GdInO₃ [R3̄c, rhombohedral]
functional: HSE06
remark: without LO-TO splitting
ω_max(Γ): 656 cm^-1
measured: GdInO3 (P63cm): highest zone-centre phonon = 607 cm⁻¹ (powder, Raman scattering)

ordered MgS₀.₅Se₀.₂₅Te₀.₂₅ [Cm, monoclinic]
functional: PBEsol
remark: without LO-TO splitting
ω_max(Γ): 335 cm^-1

Na₂Mg₂SbBi [P4mm, tetragonal]
functional: PBEsol+D3(BJ)
remark: doubtful: it includes the strain energy of another functional's geometry
E_f: -0.45 eV per atom

Ni3InSn2 [P6/mmm], -1.5% biaxial strain in the (0001) plane
functional: HSE06
calculated band gap Eg: 0.00 eV

RaPbWO₆ [P312, trigonal]
functional: HISS
calculated band gap Eg: 3.17 eV

Cu₂IrHg [P4/mmm, tetragonal]
functional: HSE06
volume: 14.4 Å³ per atom

SrThF6 [R-3]
functional: SG4
effective mass of electrons: 0.67 m_e

hexagonal TaB₂
functional: AM05
volume: 9.0 Å³ per atom
measured: volume = 8.90 Å³/atom (diffraction)

K₃O₄F [I4/mmm, tetragonal]
functional: HSEsol
minimum optical phonon frequency ω_min at the Γ point (imaginary modes negative): -99.98 cm^-1

ScTaTiFe₃ [I4/mmm, tetragonal]
functional: r²SCAN+rVV10
E_f: -0.09 eV per atom

MgHfNi₄ [F4̄3m, cubic]
functional: LAK
volume: 13.5 Å³ per atom

ordered Si₀.₅Sn₀.₅ [P6₃mc, hexagonal], (0001) plane strained biaxially by +2%, remaining dimensions unchanged
functional: HSE06
calculated lowest direct bandgap: 0.612 eV
elastic strain energy: 10.70 meV per atom
average in-plane normal stress (+ tensile, − compressive): 3.023 GPa